Benchmark for NaBiO2 (C2/c)

Volume: expt.: 15.60 Å³/atom (diffraction) | calculated: DFT (PBEsol) 15.21 Å³/atom; r2SCANh 15.48 Å³/atom; r2SCAN+rVV10 15.12 Å³/atom; MACE-MPA-0 (machine-learned potential) 15.96 Å³/atom; DFT (LDA) 14.35 Å³/atom; SevenNet-l3i5 (machine-learned potential) 15.98 Å³/atom; revPBE 16.49 Å³/atom; DFT (r2SCAN) 15.51 Å³/atom; hybrid DFT (HSE06) 15.84 Å³/atom; PBE+D4 15.44 Å³/atom; the RPA on the volume (on PBEsol's orbitals) 15.41 Å³/atom; DFT (PBE) 16.14 Å³/atom; PET-MAD-S 1.6 (machine-learned potential) 15.46 Å³/atom; PET-OMAD-S+D3(BJ) (machine-learned potential) 14.47 Å³/atom